| compound | symmetry | system | measured | functional | remark | result |
|---|---|---|---|---|---|---|
| B2 AlNi | - | - | bulk modulus 166 GPa | r²SCAN+rVV10 | - | compression modulus 181 GPa |
| kyawthuite (BiSbO₄) | - | - | highest zone-centre phonon 783 cm⁻¹ (powder, Raman) | LAK | without LO-TO splitting | maximum zone-center phonon frequency (no LO-TO splitting) 768 cm^-1 |
| SrO₂H₂ | Pnma | - | - | PET-MAD (a learned potential that was trained on r²SCAN), at its own relaxed structure and not DFT's | - | mean atomic volume 11.6 A^3/atom |
| half-Heusler SnPtTi | - | - | a = 6.16 Å (diffraction) | DFT (PBEsol) | - | cell length a 6.154 angstrom |
| Tl3AsS4 | Pnma | - | volume 27.39 Å³/atom (diffraction) | revPBE+D3 | D3 may have made this false | mean atomic volume 32.8 A^3/atom |
| Nb₃Se₅Cl₇ | P2₁/m | - | band gap 1.49 eV (monoclinic, 300 K) | hybrid DFT (HSE06) | it relaxed far from the starting structure | calculated Eg 2.26 eV |
| rock-salt CaSe | Fm-3m | - | - | DFT (PBEsol) | - | mean atomic volume 25.2 A^3/atom |
| CsErZnTe3 | Cmcm | on the r2SCAN+rVV10 structure | band gap 2.12 eV (approximate value) | r²SCAN0 | 4f levels left out | calculated Eg 2.97 eV |
| Ga₄BaSe₇ | Pc | - | volume 26.01 Å³/atom (93 K, diffraction) | rev-vdW-DF2 | - | mean atomic volume 26.6 A^3/atom |
| BiCdO2Cl | P21/m | - | - | hybrid DFT (HSE06) | - | ΔHf -1.21 eV/atom |
| ZnWO4 | P2/c | on the r2SCAN structure | - | PBE0 | - | calculated Eg 5.17 eV |
| alpha-Sm | - | - | volume 33.12 Å³/atom (diffraction) | DFT (LDA) | - | mean atomic volume 30.3 A^3/atom |
| VNaSi₂O₆ pyroxene | - | - | - | PBE+U | - | ΔHf -2.84 eV/atom |
| B20 FeGe | P2₁3 | - | a = 4.689 Å (cubic FeSi-type) | DFT (PBEsol) | - | cell length a 4.596 angstrom |
| monoclinic KClO₃ | - | - | volume 17.05 Å³/atom (diffraction) | vdW-DF3-opt2 | - | mean atomic volume 16.7 A^3/atom |
| AlFe | Pm3̄m | - | volume 12.32 Å³/atom (diffraction) | DFT (PBEsol) | - | mean atomic volume 11.5 A^3/atom |
| filled skutterudite Ru₄CeSb₁₂ | - | - | - | RPBE | - | ΔHf -0.31 eV/atom |
| spinel Ti₂LiO₄ | - | - | a = 8.391 Å (diffraction) | r²SCANh | - | cell length a 8.376 angstrom |
| D022 Al₃V | - | - | a = 3.78, c = 8.322 Å (tetragonal) | PBE+D3 | - | cell length a 3.718 angstrom; lattice parameter c 8.195 angstrom |
| CdDyCsSe₃ | Cmcm | after r2SCAN+rVV10 structural relaxation | band gap 2.51 eV (single crystal, (001) face) | CAM-B3LYP | 4f levels left out | calculated Eg 5.70 eV |
| Ba₂B₆O₁₃H₄ | P2₁ | - | volume 9.86 Å³/atom (296 K, diffraction) | DFT (PBE) | - | mean atomic volume 10.3 A^3/atom |
| tetragonal MoBaO₄ | - | - | formation enthalpy -370 kcal/mol (298 K) | DFT (PBE) | - | ΔHf -2.58 eV/atom |
| MgBaF₄ | Cmc2₁ | - | volume 14.47 Å³/atom (150 K, diffraction) | DFT (r2SCAN) | - | mean atomic volume 14.4 A^3/atom |
| Au₂Hf | I4/mmm | - | a = 3.527, c = 8.663 Å (MoSi2 type) | DFT (PBEsol) | - | cell length a 3.523 angstrom; lattice parameter c 8.659 angstrom |